Simulation summary

Sr3Li2Mg2P4 in P-3m1 by DFT (LDA) -> mean atomic volume 21.5 Å^3/atom
Fr4ClBr3 in Pm-3m by DFT (PBEsol) -> mean atomic volume 48.1 Å^3/atom
C$_2$H$_2$O$_4$ in P2$_1$/c, No. 14, at 2 GPa by MACE-MPA-0+D3(BJ) (machine-learned potential) (remark: doubtful: it relaxed to a cell whose proportions differ from the given one's by over 8%) -> mean atomic volume 9.6 Å^3/atom [lab value: C2H2O4 (P21/c) at ambient pressure: volume 9.70 Å³/atom (228 K, diffraction)]
Sr$_2$WO$_5$ in C2/c, No. 15 by PET-OMAD-S (machine-learned potential) -> mean atomic volume 14.5 Å^3/atom
Ti5WC3 in P3m1 by r2SCAN+SOC -> mean atomic volume 13.0 Å^3/atom
BeCdZn$_2$S$_4$ in I-42m, No. 121 by DFT (r2SCAN) -> mean atomic volume 19.3 Å^3/atom
scheelite-type SrMoO$_4$, +3% isotropic strain within the (100) plane by r2SCAN+rVV10 -> mean atomic volume 14.8 Å^3/atom [lab value: unstrained SrMoO4 (I41/a): volume 14.55 Å³/atom (diffraction)]
TiAg$_2$Zn in I4/mmm, No. 139 by PET-OMAD-S (machine-learned potential) -> mean atomic volume 15.7 Å^3/atom
ZnBi2TiO6 in R3 by LDA+U -> mean atomic volume 12.0 Å^3/atom
Nb2C in P-3m1, +0.8% biaxial strain in the (10-10) plane by LAK -> mean atomic volume 14.9 Å^3/atom
CuCd2Zn3O6 in R3 by PET-OMat-S (machine-learned potential) -> mean atomic volume 13.7 Å^3/atom
cubic BAs in F-43m, No. 216, -0.8% axial strain in the [110] direction by DFT (r2SCAN) -> mean atomic volume 13.6 Å^3/atom [lab value: unstrained BAs (F-43m): volume 13.63 Å³/atom (diffraction)]
beta-NaN$_3$ by vdW-DF2 -> mean atomic volume 14.7 Å^3/atom
Bi$_4$P$_2$Se$_3$S in Cm, No. 8 by PET-OMAD-S (machine-learned potential) -> mean atomic volume 25.4 Å^3/atom
CoNiGe$_2$ in Pmc2$_1$, No. 26 by optB88-vdW -> mean atomic volume 13.5 Å^3/atom
SrCa$_3$S$_4$ in P4/mmm, No. 123 by BEEF-vdW -> mean atomic volume 24.9 Å^3/atom
cubic Cu$_3$N by AM05 -> mean atomic volume 13.4 Å^3/atom [lab value: volume 13.87 Å³/atom (diffraction)]
In$_2$TeS$_4$ in C2/m, No. 12, -2.25% isotropic strain within the (001) plane by rVV10 -> mean atomic volume 26.2 Å^3/atom
PdRuF$_6$ in R-3, No. 148, -0.5% isotropic strain within the (0001) plane by DFT (r2SCAN) -> mean atomic volume 12.9 Å^3/atom
NbWSSe$_3$ in P3m1, No. 156, +1.6% isotropic strain within the (0001) plane by GFN1-xTB (tight binding) (remark: doubtful: it relaxed to a cell whose proportions differ from the given one's by over 8%) -> mean atomic volume 18.3 Å^3/atom
Rb$_2$AgTeH in P4/mmm, No. 123 by vdW-DF2 -> mean atomic volume 32.7 Å^3/atom
KCu4P3 in R-3m by hybrid DFT (HSE06) -> mean atomic volume 17.6 Å^3/atom
TbRu₂B₂ in I4/mmm by DFT (PBEsol) -> mean atomic volume 13.9 Å^3/atom
Si$_2$CSn in Fmm2, No. 42 by DFT (r2SCAN) -> mean atomic volume 18.7 Å^3/atom
Sn$_3$Si$_2$Ge in Cm, No. 8 by DFT (PBEsol) (remark: doubtful: it relaxed to a cell whose proportions differ from the given one's by over 8%) -> mean atomic volume 27.3 Å^3/atom
NaICl$_2$ in C2/c, No. 15, +1% isotropic strain within the (001) plane by DFT (PBEsol) -> mean atomic volume 30.4 Å^3/atom
BaLiSi in P63/mmc by DFT (r2SCAN) -> mean atomic volume 29.1 Å^3/atom
Ta$_3$NbAs$_4$O$_4$ in P1, No. 1 by BEEF-vdW -> mean atomic volume 16.1 Å^3/atom
CsRb$_2$InBrCl$_3$ in Pm, No. 6 by DFT (PBEsol) -> mean atomic volume 36.7 Å^3/atom
TaAg$_2$Cu$_3$ in P4mm, No. 99, at 16 GPa by DFT (PBEsol) -> mean atomic volume 13.0 Å^3/atom
TiSe$_2$ in Pbcn, No. 60, -2.4% isotropic strain within the (001) plane by DFT (PBEsol) -> mean atomic volume 20.3 Å^3/atom [lab value: unstrained TiSe2 (P-3m1): volume 21.80 Å³/atom (diffraction)]
VRuNiAu in Pmmm, No. 47 by DFT (PBEsol) -> mean atomic volume 13.2 Å^3/atom